Simulation summary

DFT-PBEsol gives NaLi2H3 (space group P-3m1) (-1% uniaxial strain along [11-20]) a static dielectric constant ε0 of 12. PET-MAD-S 1.6 (machine-learned potential) gives Cl5 K1 Sn2 (space group I4/mcm, no. 140) a volume per atom of 28 Å3/atom. DFT-PBEsol predicts that Co1 Cu1 Ni2 (space group P2/m, no. 10) ([010] axis strained uniaxially by -0.8%) has a volume per atom of 11 Å3/atom. DFT-PBE gives Cd4SeTe3 (space group R-3m) a theoretical density of 6.877 g/cm^3, a mean nearest-neighbour distance of 2.997 angstrom, a unit cell dimension a of 4.249 angstrom, a cell parameter along the c axis of 42.23 angstrom and an average nearest-neighbor distance at the 6-coordinate Cd site of 3.020 angstrom. GW (G0W0 from LDA) predicts that RbPbI2Br (space group P4/mmm) has a computed VBM–CBM gap of 2.1 eV. rigid-ion Morse (force field) predicts that SrCaZr2O6 (space group Imm2) (at 20 GPa) has a volume per atom of 12 Å3/atom. DFT-PBE predicts that Hf3 N4 Zr1 (space group Cmmm, no. 65) (+2% (001) biaxial strain, out-of-plane dimension fixed) has a D(E) averaged from about 0.2 eV below to about 0.2 eV above EF of 0.338 states/eV per atom and an avg. in-plane stress (+ = tension) of 11.27 GPa. LAK predicts that HfTiV2O8 (space group Imm2) has a computed VBM–CBM gap of 0.0 eV. PET-OMAD-S (machine-learned potential) predicts that Al3 As2 P1 (space group Imm2, no. 44) has a lowest ω_opt(Γ) (< 0 if imaginary) of 86.98 cm-1. PET-OMat-S (machine-learned potential) predicts that Co1 Ge2 Ni1 (space group Pmn2_1, no. 31) has a volume per atom of 13 Å3/atom. Experiment gives LaCrO3 (Pnma) a formation enthalpy of -1536 kJ/mol (298.15 K, from solid-state cell emf measured at 875-1175 K). DFT-PBE gives lanthanum chromite (space group Pnma, no. 62) (FM) a heat of formation of -2.8 eV atom⁻¹. As measured, unstrained HgSe (F-43m) has a volume of 28.07 Å³/atom (diffraction). DFT-PBEsol gives zinc-blende HgSe (space group F-43m) (-2.4% biaxial strain in the (111) plane) a volume per atom of 28 Å3/atom. Experiment gives unstrained SnSe (orthorhombic distorted rock salt, Pnma) a density of 6.18 g/cm³ (300 K). rVV10 predicts that tin monoselenide (space group Cmcm, no. 63) ([100] axis strained uniaxially by -0.5%) has a unit cell dimension a of 4.302 angstrom, a unit cell dimension b of 11.99 angstrom, a cell parameter along the c axis of 4.361 angstrom, a theoretical density of 5.835 g/cm^3, a mean nearest-neighbour distance of 2.768 angstrom and a distance from selenium to the closest atom in its first coordination shell of 2.768 angstrom. WC predicts that Al1 Ga5 N6 (space group P3m1, no. 156) has a volume per atom of 11 Å3/atom. DFT-PBE predicts that manganese dioxide (space group P4_2nm, no. 102) has an effective mass of electrons of 1.29 m_0. rev-vdW-DF2 gives Mo3VS2Te6 (space group Pmm2) (remark: doubtful) a D(E) averaged from about 0.4 eV below to about 0.4 eV above EF of 0.339 states/eV per atom. DFT-PBEsol gives NbZrTi2O8 (space group Imm2) a maximum site-projected spin moment of 0.266 μB. rSCAN predicts that TiSi6C7 (space group R3m) has an effective mass of electrons of 0.98 m_0. PET-MAD-S 1.6 (machine-learned potential) gives BAlSb2 (space group R3m) a volume per atom of 24 Å3/atom. PET-OMAD-S (machine-learned potential) gives Co2 Ni1 Si6 (space group I4/mmm, no. 139) ([110] axis strained uniaxially by +1%) an energy relative to the unstrained structure of 0.696 meV atom⁻¹ and an axial stress under uniaxial loading (tensile positive) of 1.709 GPa. DFT-PBE gives Hg1 Mn1 Si1 (space group F-43m, no. 216) (remark: not the ground state; without LO-TO splitting) a highest optical phonon frequency at Γ of 194 cm-1. When unstrained Li3N (P6/mmm) is measured, a = 3.66, c = 3.89 Å and the density is 1.3 g/cm³. DFT-PBE gives alpha-lithium nitride (+2% biaxial strain parallel to (0001)) a unit cell dimension a of 3.707 angstrom, a cell parameter along the c axis of 3.857 angstrom, a theoretical density of 1.260 g/cm^3, a mean nearest-neighbour distance of 2.034 angstrom, a distance from lithium to the closest atom in its first coordination shell of 1.929 angstrom and a distance from Li to its farthest first-shell neighbor of 2.140 angstrom. PET-MAD-S 1.6 (machine-learned potential) gives F10 Pb3 Sn1 (space group Pmmm, no. 47) a lowest ω_opt(Γ) (< 0 if imaginary) of -113.1 cm-1. PET-OMat-S (machine-learned potential) predicts that In2 P1 Sb1 (space group Cm, no. 8) (remark: doubtful: it relaxed to a cell whose proportions differ from the given one's by over 8%) has a volume per atom of 25 Å3/atom.